DFT results

PtCu3As2 (P-4m2)
functional: RPBE
calculated band gap: 0.00 eV

FeSbI (Pmn21)
functional: GGA-PBE
hole conductivity effective mass (directional harmonic mean): 1.010 m_e

LaGaO3 (Pm-3m)
functional: GW (G0W0@PBE)
calculated band gap: 4.57 eV
lab value: LaGaO3 (orthorhombic perovskite, Pnma): band gap = 4.4 eV

Co$_{5}$AgCu$_{2}$ (Pm)
functional: GGA-PBE
V/N: 12.1 Å^3/atom

CdCu$_{4}$S$_{5}$ (R3m)
functional: PET-OMAD-S (machine-learned potential)
C$_{44}$: 13.95 GPa

Bi$_{3}$SbTe$_{6}$, ultrathin sheet, strained +3% along both in-plane axes
functional: GGA-PBEsol
strain energy per atom: 11.90 meV/atom
mean in-plane 2D stress (positive = tensile): 1.938 N/m

CdMg2Sb2 (P-3m1)
functional: GGA-PBE
mass density: 4.876 g/cc
average nearest-neighbor distance ⟨d$_{NN}$⟩: 2.929 Å
cell length a: 4.651 Å
c: 7.354 Å
mean Cd-site bond distance (CN = 6): 3.175 Å

S (Pm-3m)
functional: GGA-PBE
mass density: 3.107 g/cc
average nearest-neighbor distance ⟨d$_{NN}$⟩: 2.578 Å
cell length a: 2.578 Å
mean S-site bond distance (CN = 6): 2.578 Å
lab value: S (octahedral (orthorhombic), Fddd): density = 2.07 g/cm³ (273 K)

KScZr$_{2}$O$_{6}$ (Pmm2), under 3 GPa
functional: GGA-PBEsol
V/N: 13.7 Å^3/atom

Pb$_{4}$SSe$_{3}$ (Imma)
functional: SevenNet-l3i5 (machine-learned potential)
formation enthalpy: -0.56 eV atom⁻¹

WGeSi (Cm)
functional: DFT-LDA
formation enthalpy: -0.21 eV atom⁻¹

L12 Pd$_{3}$Fe
functional: RPBE
total magnetic moment per atom: 1.07 Bohr magnetons per atom
lab value: saturation moment per atom = 1.06 μB (Cu3Au type, 300 K)

MoAsBr (P-6m2)
functional: DFT-LDA
density of states within about 0.2 eV of the Fermi energy: 0.954 states/eV per atom

Zn2BiNbN4 (Pm)
functional: r2SCAN+rVV10
calculated E$_{g}$^dir: 1.324 eV

Pb$_{2}$SbI (P3m1)
functional: GGA-PBE
remark: without LO-TO splitting
top zone-centre optical mode: 111 cm-1

Ta$_{3}$NbRu$_{4}$ (I4/mmm)
functional: GGA-PBEsol
formation enthalpy: -0.29 eV atom⁻¹

LiMg$_{2}$ (P-62m)
functional: DFT-LDA
V/N: 20.4 Å^3/atom

Sr2HfRuO6 (I4/m)
functional: GGA-PBEsol
mass density: 7.216 g/cc
average nearest-neighbor distance ⟨d$_{NN}$⟩: 2.108 Å
cell length a: 5.613 Å
c: 8.047 Å
mean Hf-site bond distance (CN = 6): 2.048 Å

NbO2, sheet, -0.8% uniaxial strain along a shortest lattice vector
functional: PET-OMAD-S (machine-learned potential)
remark: doubtful
strain energy per atom: 0.678 meV/atom
2D uniaxial stress σ (positive in tension): -1.049 N/m

InSbSe$_{2}$ (I4/mcm)
functional: GGA-PBEsol
remark: doubtful
density of states within about 0.2 eV of the Fermi energy: 0.184 states/eV per atom

GaScNAs (P3m1)
functional: GGA-PBEsol
formation enthalpy: -0.90 eV atom⁻¹

TaMoSe$_{2}$Te$_{2}$ (P-6m2), ε$_{biax}$ = +3.6% in the (0001) plane, all other strains zero
functional: rev-vdW-DF2
remark: doubtful
strain energy per atom: 22.67 meV/atom

FeSb2O4 (P42/mbc)
functional: GGA-PBE
density of states within about 0.4 eV of the Fermi energy: 0.376 states/eV per atom
spin polarization P close to the Fermi level: -88.73 %
largest local magnetic moment (spin contribution): 3.587 μB
lab value: ordered moment = 3.8 μB (for Fe, roughly, at 4.2 K, by neutron diffraction, on a powder)

CaPbTi$_{2}$O$_{6}$ (P4mm), ε_[110] = -0.75%, uniaxial
functional: GGA-PBE
average transverse strain: 0.421 %